First-principles data

Q: What does PBEsol give for RuCoAl₂ [#123] ((001) biaxial strain, ε = -1.6%) (remark: without LO-TO splitting)?
A: The top optical phonon is 387 cm⁻¹.

Task: estimate the r2SCAN result for AlCu [Pmmn] (remark: without LO-TO splitting).
Answer: top optical phonon 356 cm⁻¹

Q: What does PBE give for SnCO4 [I-4] (remark: without LO-TO splitting)?
A: The top optical phonon is 946 cm⁻¹.

Task: estimate the r2SCAN result for InAlO₃ [#194] (+2% biaxial (101̄0) strain at constant perpendicular cell length) (remark: without LO-TO splitting).
Answer: top optical phonon 728 cm⁻¹

Q: What does RPBE give for perovskite KNiF3 [Pm-3m] (remark: doubtful; without LO-TO splitting)?
A: The top optical phonon is 379 cm⁻¹.
Experiment gives it a highest zone-centre phonon of 448 cm⁻¹ (at room temperature, by infrared reflectivity).

Q: What does PBE give for Ti₂CdPb [#47] ((001) biaxial strain, ε = -0.75%) (remark: without LO-TO splitting)?
A: The top optical phonon is 220 cm⁻¹.

Q: What does GFN1-xTB (tight binding) give for α-elemental tin (-0.8% axial strain in the [001] direction) (remark: without LO-TO splitting)?
A: The top optical phonon is 215 cm⁻¹.
Experimentally, Sn (alpha (diamond cubic), Fd-3m) has a highest zone-centre phonon of 196.7 cm⁻¹ (film, 300 K, Raman mapping).

Q: What does GFN1-xTB (tight binding) give for Ga₅SbP₄As₂ [#8] (remark: without LO-TO splitting)?
A: The top optical phonon is 356 cm⁻¹.

Q: What does PBEsol give for NaI (sodium iodide) [#225] ((110) biaxial strain, ε = +1.6%) (remark: without LO-TO splitting)?
A: The top optical phonon is 119 cm⁻¹.
In the lab, NaI (Fm-3m) shows a highest zone-centre phonon of 115 cm⁻¹ (film, far-infrared transmission).

Task: estimate the PBEsol result for Mg₂SiO₄ (dimagnesium silicate) [#164] (+2% uniaxial deformation along [0001], cell otherwise fixed) (remark: without LO-TO splitting).
Answer: top optical phonon 927 cm⁻¹
Experiment gives unstrained Mg2SiO4 (spinel, Fd-3m) a highest zone-centre phonon of 837 cm⁻¹ (powder, micro-Raman).

Task: estimate the MACE-MPA-0 (machine-learned potential) result for ScInGa₂O₆ [#146] (remark: without LO-TO splitting).
Answer: top optical phonon 626 cm⁻¹

Q: What does MACE-MPA-0 (machine-learned potential) give for LaYGa₂O₆ [#121] (remark: without LO-TO splitting)?
A: The top optical phonon is 698 cm⁻¹.

Task: estimate the PBEsol result for KNbO₃ (potassium metaniobate) [#221] (+2% biaxial (001) strain at constant perpendicular cell length) (remark: without LO-TO splitting).
Answer: top optical phonon 471 cm⁻¹
In experiments on unstrained KNbO3 (cubic, Pm-3m), the highest zone-centre phonon is 815 cm⁻¹ (1180 K, LO3 mode, IR reflectance).

Q: What does MACE-MPA-0 (machine-learned potential) give for C15 LaNi₂ [#227] (remark: without LO-TO splitting)?
A: The top optical phonon is 193 cm⁻¹.

Task: estimate the rev-vdW-DF2 result for PdAl₂ [#225] (remark: without LO-TO splitting).
Answer: top optical phonon 276 cm⁻¹

Q: What does SevenNet-0 (machine-learned potential) give for V4AlTe8 [F-43m] (remark: without LO-TO splitting)?
A: The top optical phonon is 270 cm⁻¹.

Task: estimate the Stillinger-Weber (force field) result for Cd2SeTe [P3m1] (-0.5% biaxial strain in the (11-20) plane) (remark: without LO-TO splitting).
Answer: top optical phonon 243 cm⁻¹

Q: What does PBEsol give for InAlSe₃ [#194] (remark: without LO-TO splitting)?
A: The top optical phonon is 355 cm⁻¹.

Task: estimate the PBEsol result for HfZrSi2Se8 [I-4m2] (remark: without LO-TO splitting).
Answer: top optical phonon 462 cm⁻¹

Task: estimate the SevenNet-l3i5 (machine-learned potential) result for wurtzite cadmium(II) telluride (remark: without LO-TO splitting).
Answer: top optical phonon 133 cm⁻¹
Measurements on CdTe (F-43m) find a highest zone-centre phonon of 141 cm⁻¹ (Raman scattering).

Q: What does RPBE give for Ga₃PSb₂ [#119] (with the lattice vectors of In₃PSb₂) (remark: without LO-TO splitting)?
A: The top optical phonon is 233 cm⁻¹.

Q: What does PET-OMat-S (machine-learned potential) give for a 2D slab of ZrSSe (in-plane strain: +2%, biaxial) (remark: without LO-TO splitting)?
A: The top optical phonon is 297 cm⁻¹.

Task: estimate the optB88-vdW result for CdCl₂ (cadmium dichloride) [#166] (remark: without LO-TO splitting).
Answer: top optical phonon 225 cm⁻¹

Task: estimate the PBE+U result for ordered Hf₀.₅Ti₀.₅O₂ [#115] (with the lattice vectors of HfZrO₄) (remark: without LO-TO splitting).
Answer: top optical phonon 609 cm⁻¹

Task: estimate the MACE-MPA-0+D3(BJ) (machine-learned potential) result for marcasite-type RuP2 [Pnnm] (+1% uniaxial strain along [100]) (remark: without LO-TO splitting).
Answer: top optical phonon 439 cm⁻¹

Q: What does MACE-MPA-0 (machine-learned potential) give for Ge3Si2C [P3m1] (remark: without LO-TO splitting)?
A: The top optical phonon is 504 cm⁻¹.

Q: What does PET-MAD-S 1.6 (machine-learned potential) give for CuO [P42/mmc] (+2% uniaxial strain along [110], other dimensions held) (remark: without LO-TO splitting)?
A: The top optical phonon is 537 cm⁻¹.
When unstrained CuO (monoclinic tenorite, C2/c) is measured, the highest zone-centre phonon is 633.5 cm⁻¹ (powder, in situ Raman).

Task: estimate the rev-vdW-DF2 result for cubic tripotassium bismuthide (-1% axial strain in the [110] direction) (remark: without LO-TO splitting).
Answer: top optical phonon 114 cm⁻¹

Q: What does PBE+D4 give for KZnP [#194] ((0001) biaxial strain, ε = +2%) (remark: without LO-TO splitting)?
A: The top optical phonon is 305 cm⁻¹.

Q: What does r2SCAN give for beta-HgS [F-43m] (remark: without LO-TO splitting)?
A: The top optical phonon is 161 cm⁻¹.
Experimentally, HgS (F-43m) has a highest zone-centre phonon of 177 cm⁻¹ (film, optical spectra).

Task: estimate the PBE result for TiTaRuCu [#99] (remark: without LO-TO splitting).
Answer: top optical phonon 264 cm⁻¹

Q: What does r2SCAN give for omega-titanium (+3% biaxial (101̄0) strain at constant perpendicular cell length) (remark: without LO-TO splitting)?
A: The top optical phonon is 218 cm⁻¹.